First-principles data

Ru5Pt4 (I4/mmm), +3% uniaxial strain along [110] | r2SCAN | cell volume per atom 14.4 Å^3/atom
monoclinic O3 Pd1 Te1 (P2₁/m) | r2SCAN+rVV10 | cell volume per atom 15.1 Å^3/atom
NiAs-type magnesium telluride, (0001) in-plane biaxial strain of +3% | TPSS | cell volume per atom 27.7 Å^3/atom; vs expt.: unstrained MgTe (P63mc): volume 32.42 Å³/atom (diffraction)
trigonal V5 W4 (P3̄m1) | PBEsol | cell volume per atom 14.1 Å^3/atom
Ge2SeTe (P21/m) | rev-vdW-DF2 | cell volume per atom 25.3 Å^3/atom
monoclinic Ag1 Au1 Ir8 (P2/m) | PET-OMat-S (machine-learned potential) | cell volume per atom 15.1 Å^3/atom
orthorhombic-I zirconium(IV) oxide, (001) in-plane biaxial strain of -1.6% | PBEsol | cell volume per atom 10.9 Å^3/atom; vs expt.: unstrained ZrO2 (P21/c): volume 11.70 Å³/atom (diffraction)
monoclinic Al3 Ga1 In1 Sb5 (Cm), (001) in-plane biaxial strain of +1.6% | GAM | cell volume per atom 33.0 Å^3/atom
monoclinic Ag1 As1 P2 Si2 (Cc) | PET-OMat-S (machine-learned potential) | cell volume per atom 20.8 Å^3/atom
tetragonal Al2 S1 Se2 (I4₁md) | MACE-MPA-0+D3(BJ) (machine-learned potential) | cell volume per atom 26.2 Å^3/atom
AuCu3-type YPt₃ | PET-OMAD-S (machine-learned potential) | cell volume per atom 16.7 Å^3/atom; vs expt.: volume 16.84 Å³/atom (diffraction)
orthorhombic As1 Co2 In1 P1 (Fmm2) | MACE-MPA-0 (machine-learned potential) (remark: doubtful: it relaxed to a cell whose proportions differ from the given one's by over 8%) | cell volume per atom 15.4 Å^3/atom
monoclinic C3 La2 Mo2 (C2/m) | SevenNet-l3i5 (machine-learned potential) | cell volume per atom 17.3 Å^3/atom
monoclinic Ag1 Al1 Cd1 Te3 (Cm), (001) in-plane biaxial strain of +0.8% | PBEsol | cell volume per atom 31.6 Å^3/atom
tetragonal Cu1 Fe1 Pb1 (P4/nmm) | PET-OMat-S (machine-learned potential) | cell volume per atom 17.2 Å^3/atom
tetragonal Pd3 Sc4 Zn1 (P4/mmm) | MACE-MPA-0 (machine-learned potential) | cell volume per atom 18.3 Å^3/atom
Ca4Hf3TiO11 (Pm) | HSE06 | cell volume per atom 13.3 Å^3/atom
monoclinic Al1 La1 Se2 (Cm), pressure: 6 GPa | PBEsol | cell volume per atom 22.1 Å^3/atom
orthorhombic Mo1 Ru5 (Cmmm), (001) in-plane biaxial strain of +1% | PET-OMat-S (machine-learned potential) | cell volume per atom 14.3 Å^3/atom
monoclinic C₃₁H₁₉N₃ (Cc), (001) in-plane biaxial strain of -1.5% | PET-OMAD-S+D3(BJ) (machine-learned potential) | cell volume per atom 9.6 Å^3/atom; vs expt.: unstrained C31H19N3 (Cc): volume 10.31 Å³/atom (102 K, diffraction)
tetragonal Bi2 Ga4 S1 Se1 (I4̄m2) | r2SCAN+D3(BJ) | cell volume per atom 22.5 Å^3/atom
ScHfTi5Nb (Amm2) | PBEsol | cell volume per atom 18.1 Å^3/atom
rhombohedral Cu5 Sn1 (R32) | PET-OMat-S (machine-learned potential) | cell volume per atom 13.6 Å^3/atom
triclinic Co3 Ni3 Ru2 Ta2 Ti2 (P1) | PBEsol | cell volume per atom 12.8 Å^3/atom
In2AlAs3 (P-3m1) | PET-OMAD-S (machine-learned potential) | cell volume per atom 21.1 Å^3/atom
CuHf (Pm-3m) | PBEsol (remark: doubtful) | cell volume per atom 16.3 Å^3/atom
C18H10S2 (P21/c) | rVV10 | cell volume per atom 10.3 Å^3/atom; vs expt.: volume 10.55 Å³/atom (120 K, diffraction)
SrCaFeN2 (C2/m) | r2SCAN | cell volume per atom 17.7 Å^3/atom
TiRh7 (Fm-3m) | r2SCAN | cell volume per atom 13.8 Å^3/atom
tetragonal Ga2 In4 La1 Pt1 (P4/mmm), (001) in-plane biaxial strain of -1.5% | PET-OMat-S (machine-learned potential) | cell volume per atom 23.2 Å^3/atom
cubic Au2 Li1 Mn1 (Fm3̄m), parallel spins | PBEsol | cell volume per atom 15.0 Å^3/atom
monoclinic Mo1 Pt1 S6 V1 (Cm) | r2SCAN+rVV10 | cell volume per atom 17.8 Å^3/atom